Simulation summary

Ta2Zr3MoC6 (No. 156) | LDA (remark: doubtful: it includes the strain energy of another functional's geometry) | formation energy: -0.72 eV/atom
CdHgSeTe (No. 160) | PBEsol | formation energy: -0.32 eV/atom
Ni3Pd3InSn (Pmm2) | PET-OMat-S (machine-learned potential) | formation energy: 0.10 eV/atom
Fe3Co2Mn (No. 164) | PBE | formation energy: 0.03 eV/atom
CuSnO2 (P4/nmm) | LDA | formation energy: -1.05 eV/atom
Ni3TeO6 (trinickel tellurate) (No. 146) | r2SCAN (remark: doubtful: it includes the strain energy of another functional's geometry) | formation energy: -1.16 eV/atom [measured: formation enthalpy -1265 kJ/mol, or -1.311 eV/atom (powder, 298 K, transpiration vapour pressure)]
TaWMoN3 (No. 146) | r2SCAN | formation energy: -0.66 eV/atom
Sn2HfRuO6 (No. 123) | PBEsol | formation energy: -1.68 eV/atom
KAg2PS4 (No. 121) | LAK (remark: doubtful: it includes the strain energy of another functional's geometry) | formation energy: -0.67 eV/atom
MnPt3 (No. 123) | PBEsol (remark: not the ground state) | formation energy: -0.28 eV/atom
CaPbHf2O6 (No. 123) | LDA (remark: doubtful: it includes the strain energy of another functional's geometry) | formation energy: -3.22 eV/atom
NbSiCSn (Cm) | r2SCAN (remark: doubtful: it includes the strain energy of another functional's geometry) | formation energy: 0.40 eV/atom
Hg3S2Se (No. 156) | LDA | formation energy: -0.26 eV/atom
Zn2SSe (Ima2) | PBE+D3 (remark: doubtful: it includes the strain energy of another functional's geometry) | formation energy: -0.78 eV/atom
WVN2 (No. 25) | SevenNet-l3i5 (machine-learned potential) | formation energy: -0.64 eV/atom
Ni3Cu3InBi (No. 6) | LDA | formation energy: 0.09 eV/atom